{"formula": "Zr3N4", "sg": "P63/m", "xc": "r²SCAN", "average volume per atom [Å³/atom]": 15.0, "measured": "Zr3N4 (I-43d): volume = 10.94 Å³/atom (diffraction)"}
{"formula": "CdAl4As2Se4", "sg": "C222", "xc": "r²SCAN+rVV10", "mass density [g cm⁻³]": 4.23, "E_hull (compound itself excluded from the hull) [meV atom⁻¹]": 19, "E_coh per atom [eV atom⁻¹]": 3.83}
{"formula": "Ba₂NbVRe₂O₁₄", "sg": "R3", "xc": "r²SCAN", "G-modulus [GPa]": 24, "Young modulus [GPa]": 65}
{"formula": "spinel Li₂MgMn₃O₈", "xc": "r²SCAN", "average volume per atom [Å³/atom]": 9.7}
{"formula": "Cs2Sr2TiNb2O10", "sg": "Fmm2", "xc": "r²SCAN", "average volume per atom [Å³/atom]": 15.1}
{"formula": "Sr₄LaAsSe₄", "sg": "I4/m", "xc": "r²SCAN+rVV10", "G-modulus [GPa]": 33, "Young modulus [GPa]": 81}
{"formula": "RbBeP", "sg": "P4/nmm", "xc": "r²SCAN+rVV10", "average volume per atom [Å³/atom]": 21.1}
{"formula": "niobium trisulfide (102̄) surface", "sg": "P2₁/m", "xc": "r²SCAN+rVV10", "E_vac − E_F [eV]": 4.37}
{"formula": "Na₂Ta₄O₁₁", "sg": "R3̄c", "case": "spin-unpolarized", "xc": "r²SCAN+U", "G-modulus [GPa]": 57.6, "Young modulus [GPa]": 155}
{"formula": "NaPb₁₂WS₁₄", "sg": "R3̄", "xc": "HSE06", "calculated band gap [eV]": 0.61}
{"formula": "CdTa₂F₁₂", "sg": "P1̄", "xc": "r²SCAN+rVV10", "heat of formation [eV atom⁻¹]": -3.33}
{"formula": "Hf9AlSi4", "sg": "I4/mcm", "xc": "r²SCAN", "average volume per atom [Å³/atom]": 18.7}